First-principles data

Formula; Symmetry; Case; experiment; Method; V/N [Å^3/atom]
rhombohedral Al6Si5; R-3c; -; -; GGA-PBEsol; 19
monoclinic Ga2Pd2NbZr; Pm; -; -; HISS; 16
Nb2C; P-3m1; -; -; r²SCAN; 14
trigonal GaZnRbBr6; P312; -; -; GGA-PBEsol; 33
cubic AlGaPd; F-43m; -; -; r²SCAN+rVV10; 17
rhombohedral TiBaO3; R3m; -; volume = 12.84 Å³/atom (diffraction); GGA-PBEsol; 13
kesterite Cu2ZnGeS4; I-4; +3% biaxial strain in the (110) plane; -; rev-vdW-DF2; 20
rhombohedral CsIF6; R-3; -2% biaxial strain in the (10-10) plane; -; r²SCAN; 18